B1 neodymium monoselenide
functional: GGA-PBEsol
average linear CTE at 300 K from full quasi-harmonic PBEsol calculations: 12.2 ppm/K
PBEsol percentage of the other modes' thermal expansion cancelled at 300 K by phonons that stiffen on expansion: 1 %

Sn$_2$PbS$_3$ in I4/mmm, No. 139
functional: r²SCAN+rVV10
average volume per atom: 24.9 Å³ per atom

palmierite-type potassium strontium sulfate
functional: r²SCAN
formation enthalpy: -2.23 eV per atom

SnTiO$_4$ in P2/c, No. 13
functional: r²SCAN
calculated minimum direct band gap: 3.34 eV

PdLuCa in P$\bar{6}$2m, No. 189, wavelength: 633, thickness: 10
functional: GGA-PBE
smallest principal value of ħω_p: 2.23 eV

SbSeCl in Pnma, No. 62
functional: r²SCAN+rVV10
calculated band gap: 1.59 eV

PdMg$_2$ in Pnma, No. 62
functional: r²SCAN
solar absorption efficiency of a flat surface: 22 %
Q$_{LSP}$ (−ε′/ε″) at 633 nm: 1.81
optical reflectivity at a wavelength of 633 nm: 81 %
luminous transmittance in daylight (10 nm film): 39 %

AcYCs$_2$S$_4$ in R$\bar{3}$m, No. 166
functional: r²SCAN
total magnetic moment per atom: 0.00 μ_B/atom

MoPbCa$_2$O$_6$ in Pc, No. 7
functional: a learned potential, harmonic, on a structure that the potential relaxed and DFT didn't
lowest Γ-point optical phonon frequency from a machine-learned potential (negative if imaginary): 52 cm-1
MLIP highest zone-center phonon frequency without the non-analytical correction: 805 cm-1
minimum phonon frequency over cell-doubling q-points with a machine-learned interatomic potential (negative values denote imaginary frequencies): 39 cm-1
largest imaginary phonon frequency from a machine-learning potential (given as negative, 0 if none): 0 cm-1
maximum phonon frequency (machine-learning potential): 834 cm-1
⟨ω$_{ph}$⟩ (ML potential): 321 cm-1

SmN (samarium nitride) in Fm$\bar{3}$m, No. 225
functional: the Hubbard-I limit (on PBEsol, with multiplets scaled to measurement)
valence of the f ion in the Hubbard-I limit: 3
valence-band-to-f charge-transfer energy in the Hubbard-I approximation: 3.3 eV

Cd$_{15}$Cu$_8$Li$_6$ in R$\bar{3}$m, No. 166, wavelength: 633, thickness: 10
functional: r²SCAN, from the optical spectrum
Drude plasma energy ħω_p: 7.62 eV

TlYSe2 in R-3m
functional: r²SCAN+rVV10
formation enthalpy: -1.61 eV per atom

Na$_2$RbB$_3$O$_6$ in C2/c, No. 15
functional: r²SCAN
total magnetic moment per atom: 0.00 μ_B/atom

AlRu$_2$Tm in Fm$\bar{3}$m, No. 225, element: Al
functional: r²SCAN
mean Al 2p3/2 core-level shift due to screening: 0.41 eV

InCuPd$_2$ in P4/mmm, No. 123
functional: GGA-PBEsol
average volume per atom: 14.9 Å³ per atom

Ga$_2$Er in Imma, No. 74
functional: r²SCAN
remark: 4f moments left out
total magnetic moment per atom: 0.00 μ_B/atom